DFT results

Compound	Symmetry	System	Method	Remark	Result	lab value
Ti3Co2Cu	P-3m1	-	BEEF-vdW	-	average DOS within approximately ±0.2 eV of the Fermi level 0.992 states/eV per atom; spin polarisation in the vicinity of the Fermi level 28.40 %; highest spin magnetic moment among all atomic sites 0.670 μ_B	-
La3IrO7	Cmcm	-	LDA	-	average DOS within approximately ±0.4 eV of the Fermi level 0.496 states/eV per atom; spin polarisation in the vicinity of the Fermi level -18.36 %; highest spin magnetic moment among all atomic sites 0.796 μ_B	-
TiPt2Zn2(0 0 1) surface	C2/m	t_film = 13.3 Å	BEEF-vdW	-	WF 4.74 eV	-
SrHN(1 1 0) surface	Pnma	t_film = 10.4 Å	HSEsol	-	theoretical direct band gap 2.335 eV	-
CuIn	I4/m	-	HISS	-	theoretical energy gap 0.00 eV	-
Ba2CaB2S6	C2/m	S-site P (site 1 of 2), sublattice concentration 1/18	r²SCAN	-	total magnetic moment per cell 1 μ_B; highest spin magnetic moment among all atomic sites 0.345 μ_B	-
Sn5Ge5Si2	Pm	Bi substituting for Ge (next to 1 Ge and 3 Sn), 1 in 10	HSE	-	average DOS within approximately ±0.4 eV of the Fermi level 0.150 states/eV per atom	-
chalcopyrite LiAlTe2(1 1 0) surface	-	t_film = 20.2 Å	HSE	-	theoretical energy gap 2.94 eV	-
SnClI	Pnma	-	r²SCAN+rVV10	-	a-axis lattice constant 8.525 Å; cell parameter along the b axis 4.387 Å; lattice parameter c 10.15 Å	a = 8.42, b = 4.43, c = 10.04 Å (X-ray diffraction, on the paper's own axes)
Ta2Ni3(1 0 0) surface	P4/nmm	t_film = 6.3 Å	r²SCAN	-	surface formation energy 3.14 J m-2	-
YIrO4	P21/c	-	r²SCAN	-	a-axis lattice constant 7.548 Å; cell parameter along the b axis 5.302 Å; lattice parameter c 7.321 Å; mass density 7.922 g/cm3; mean nearest-neighbor separation 1.986 Å; angle between the a and c axes of the conventional cell 99.04 deg	-
ScNb2Si2	P4/mbm	-	r²SCAN	-	a-axis lattice constant 6.898 Å; lattice parameter c 3.455 Å; mass density 5.798 g/cm3; mean nearest-neighbor separation 2.579 Å; minimum interatomic distance 2.430 Å	-
Sc2S3	P-1	S-site I (site 2 of 6), sublattice concentration 1/24	GGA-PBEsol	-	theoretical maximum gap around the Fermi energy 1.127 eV; theoretical E_gap (HOMO-LUMO) 0.000 eV	undoped Sc2S3 (Fddd): band gap 2.78 eV
CdAs2	P21/c	-	GGA-PBEsol	-	volume 26.9 Å^3/atom	-
BaOsF6(11-20) surface	R-3	t_film = 7.5 Å	r²SCAN+D3(BJ)-ATM	doubtful: it includes the strain energy of another functional's geometry	surface formation energy 0.32 J m-2	-
FeAl6	Cmcm	Fe-site Pt, sublattice concentration 1/4	LDA	doubtful: it includes the strain energy of another functional's geometry	energy of substitution -0.36 eV	-
Ti2InGa	P4/mmm	(110) surface, 6.1 Å film	LDA	doubtful: it includes the strain energy of another functional's geometry	surface formation energy 1.72 J m-2	-
A15 V3Au	Pm-3n	-	vdW-DF3-opt1	-	average DOS within approximately ±0.4 eV of the Fermi level 1.418 states/eV per atom	-
Mo4S7Te	P3m1	neutral missing S atom (site 1 of 7), 36 atoms per supercell	MN12-SX	-	theoretical maximum gap around the Fermi energy 0.353 eV; theoretical E_gap (HOMO-LUMO) 0.353 eV	-
TaSn2S4Se2	C2/m	-	r²SCAN+D3(BJ)-ATM	doubtful: it includes the strain energy of another functional's geometry	formation energy from the elements -0.69 eV/atom	-
Ni2In2Bi(11-20) surface	P3m1	t_film = 8.8 Å	GGA-PBEsol	-	theoretical energy gap 0.00 eV	-
BaIrPdO6	P312	(11-20) surface, 5.2 Å film	GGA-PBEsol	doubtful	highest spin magnetic moment among all atomic sites 0.099 μ_B	-
MgPtAs(1 1 0) surface	F-43m	t_film = 6.4 Å	GGA-PBEsol	doubtful	average DOS within approximately ±0.2 eV of the Fermi level 0.441 states/eV per atom	-
BaMg2Au(11-20) surface	R3m	t_film = 7.2 Å	AM05	-	WF 1.61 eV	-